- Hg2SnPbAs4 [I-42m]: AM05 ΔHf 0.06 eV atom⁻¹
- rhombohedral PbSc2GeO6 [R3, No. 146], on the lattice of PbSc2SnO6: HISS theoretical minimum vertical band gap 4.062 eV
- Hf2SnC MAX phase: r²SCAN mass density 11.69 g/cm3, average nearest-neighbour interatomic distance 2.475 Å, cell parameter a 3.333 Å, c-axis lattice parameter 14.40 Å, ⟨d⟩ from the Sn site to its 12 NNs 3.195 Å [measured: density = 11.8 g/cm³, a = 3.321, c = 14.37 Å (211 MAX phase, hexagonal, powder, 300 K, energy-dispersive synchrotron XRD)]
- tetragonal BaMg6In2 [P4/mmm, No. 123]: GGA-PBEsol bulk modulus B0 37 GPa
- trigonal TaNb2SiC4 [P3m1, No. 156], at 4.5 GPa: GGA-PBEsol volume 12.7 A^3/atom
- In3Al2P2As3 [Imm2], +1.5% shear strain between [100] and [001]: HSE (remark: without LO-TO splitting) highest-frequency Γ mode without LO–TO splitting 402 1/cm
- TiN [Pm-3m]: PET-OMAD-S (machine-learned potential) polycrystalline longitudinal elastic wave velocity vl 8.457 km s⁻¹, polycrystalline shear wave velocity 4.336 km s⁻¹, Debye characteristic temperature from elastic data 643.5 K [measured: TiN (B1, Fm-3m): Debye temperature = 636 K (calorimetric, computed per mole of metal atoms only, low-temperature specific heat); TiN (Fm-3m): longitudinal speed of sound = 9.4 km/s (Brillouin scattering), transverse speed of sound = 5.72 km/s (Brillouin scattering)]
- tetragonal LaRu2GeP [I4mm, No. 107]: HISS+SOC D(E) averaged from about 0.2 eV below to about 0.2 eV above EF 0.312 states/eV per atom
- Ag2Pb2Se3 [C2/m]: r²SCAN ⟨d⟩ from the Ag site to its 6 NNs 2.761 Å
- orthorhombic Ba5TeSe4 [Immm, No. 71]: GGA-PBEsol lowest optical phonon frequency at Γ (imaginary shown as negative) 44.38 1/cm, mean high-frequency relative permittivity 5.679, long-wavelength index of refraction (isotropic average) 2.383
- VPd2Zn [P4/mmm]: vdW-DF-C09 D(E) averaged from about 0.2 eV below to about 0.2 eV above EF 0.624 states/eV per atom, average Fermi velocity 4.171 10⁵ m/s
- Al6SbAs5 [Cm]: HSE theoretical bandgap energy 0.63 eV